Computed values

At the PET-MAD-S 1.6 (machine-learned potential) level, AgAlS2 in P3m1 shows a volume per atom of 18.4 Å3/atom. Experiment gives it a volume of 18.14 Å³/atom (diffraction).

At the HISS level, L12 NbRh₃ (biaxially strained by -2% in the (111) plane) shows a volume per atom of 13.7 Å3/atom. As measured, unstrained NbRh3 (Pm-3m) has a volume of 14.43 Å³/atom (diffraction).

According to rev-vdW-DF2, Au₂Cs₂HfSSe₃ in P1 has a volume per atom of 30.2 Å3/atom.

At the DFT-PBEsol level, BaSr2GaO in P4/mmm shows a volume per atom of 27.5 Å3/atom.

According to MACE-MPA-0 (machine-learned potential), Cu₂S₂SeSnTeZn in Cm has a volume per atom of 23.4 Å3/atom.

According to HISS, CNNbRu in Amm2 has a volume per atom of 10.3 Å3/atom.

According to DFT-PBEsol, GeIrTa in P-6m2 has a volume per atom of 15.2 Å3/atom.

At the DFT (r2SCAN) level, V6PtAl in Pm-3 shows a volume per atom of 13.6 Å3/atom.